{"formula": "YRe2SiC", "sg": "Cmcm", "xc": "DFT-PBE", "computed Eg [eV]": 0.0}
{"formula": "Ga₂Ti", "sg": "Cmcm, orthorhombic", "xc": "DFT (r2SCAN)", "computed Eg [eV]": 0.0}
{"formula": "TlRbCl₂", "sg": "Fm-3m, cubic", "xc": "DD-RSH-CAM with spin-orbit coupling", "computed Eg [eV]": 5.7}
{"formula": "SnTiS₃", "sg": "Pnma, orthorhombic", "xc": "hybrid DFT (HSE06)", "computed Eg [eV]": 0.0}
{"formula": "scheelite-type calcium molybdenum oxide", "sg": "I4₁/a, tetragonal", "xc": "DFT (r2SCAN)", "computed Eg [eV]": 3.8, "expt.": "band gap = 4.5 eV (tetragonal scheelite, single crystal, optical absorption)"}
{"formula": "Bi₃O₂S₂Cl", "sg": "I4mm, tetragonal", "xc": "hybrid DFT (HSE06)", "computed Eg [eV]": 1.2}
{"formula": "Na2Tl10O5Cl2", "sg": "P2/m", "xc": "r2SCAN+rVV10", "computed Eg [eV]": 0.6}
{"formula": "AuNa₃O₂", "sg": "Fmmm, orthorhombic", "xc": "DD-r2SCANH with spin-orbit coupling", "computed Eg [eV]": 3.6}
{"formula": "KBOC", "sg": "R3m, rhombohedral", "xc": "DFT-PBE", "computed Eg [eV]": 5.4}
{"formula": "BeInAlTe4", "sg": "I-4", "xc": "DFT (r2SCAN)", "computed Eg [eV]": 1.3}
{"formula": "monoamminelithium chloride", "sg": "Cmc2₁, orthorhombic", "case": "start: r²SCAN", "xc": "GW (G₀W₀@r2SCAN)", "computed Eg [eV]": 8.7}
{"formula": "Cu2SnCl6", "sg": "R-3", "xc": "hybrid DFT (HSE06)", "computed Eg [eV]": 2.3}
{"formula": "copper monobromide-V", "xc": "hybrid DFT (HSE06)", "computed Eg [eV]": 1.8, "expt.": "CuBr (cubic, F-43m): band gap = 2.94 eV (300 K, direct)"}
{"formula": "YLiSiO₄", "sg": "Pbcn, orthorhombic", "xc": "hybrid DFT (HSE06)", "computed Eg [eV]": 7.0}
{"formula": "TbBS3", "sg": "P63/m", "xc": "hybrid DFT (HSE06)", "remark": "4f levels left out", "computed Eg [eV]": 2.8}
{"formula": "CaSiO₄H₂", "sg": "Cc, monoclinic", "xc": "DD-r2SCANH", "computed Eg [eV]": 9.4}
{"formula": "LaAlI", "sg": "P-3m1", "xc": "r2SCAN+rVV10", "computed Eg [eV]": 0.0}
{"formula": "ordered Cs₀.₅Li₀.₅Ge", "sg": "Fd-3m, cubic", "xc": "hybrid DFT (HSE06)", "computed Eg [eV]": 1.0}
{"formula": "Mg₃Li₂Te₄", "sg": "I-42m, tetragonal", "case": "non-spin-polarized", "xc": "r2SCAN+rVV10", "computed Eg [eV]": 2.6}
{"formula": "NaHSO4·H2O", "sg": "Cc", "xc": "hybrid DFT (HSE06)", "computed Eg [eV]": 7.4}
{"formula": "trichromium tetroxide", "sg": "P-1, triclinic", "xc": "hybrid DFT (HSE06)", "computed Eg [eV]": 4.0}
{"formula": "ScLiK₂P₂", "sg": "Pccm, orthorhombic", "xc": "HSEsol", "computed Eg [eV]": 1.9}
{"formula": "SnZnSr", "sg": "P-6m2, hexagonal", "xc": "DFT (r2SCAN)", "computed Eg [eV]": 0.0}
{"formula": "SnNa₂SiS₄", "sg": "I-42m, tetragonal", "xc": "hybrid DFT (HSE06)", "computed Eg [eV]": 2.7}
{"formula": "AgCs₃Te₂", "sg": "R-3c, rhombohedral", "xc": "hybrid DFT (HSE06)", "computed Eg [eV]": 2.7}
{"formula": "BiY₂O₃Br₃", "sg": "Pmmn, orthorhombic", "xc": "hybrid DFT (HSE06)", "computed Eg [eV]": 4.7}
{"formula": "ordered Cs₀.₅Rb₀.₅F", "sg": "P4/mmm, tetragonal", "xc": "hybrid DFT (HSE06)", "computed Eg [eV]": 8.3}
{"formula": "MnZrGe", "sg": "Pnma, orthorhombic", "xc": "DFT-PBE", "computed Eg [eV]": 0.0}
{"formula": "ScLi₃Sb₂", "sg": "P-3m1, trigonal", "xc": "hybrid DFT (HSE06)", "computed Eg [eV]": 0.0}
{"formula": "Be₂Rb₂O₃", "sg": "I2₁3, cubic", "xc": "hybrid DFT (HSE06)", "computed Eg [eV]": 4.2}
{"formula": "dirubidium monofluorophosphate", "sg": "Pnma, orthorhombic", "xc": "DD-r2SCANH with spin-orbit coupling", "computed Eg [eV]": 9.1}
{"formula": "ordered Cs₀.₅Rb₁.₅S", "sg": "Pmc2₁, orthorhombic", "xc": "hybrid DFT (HSE06)", "computed Eg [eV]": 3.2}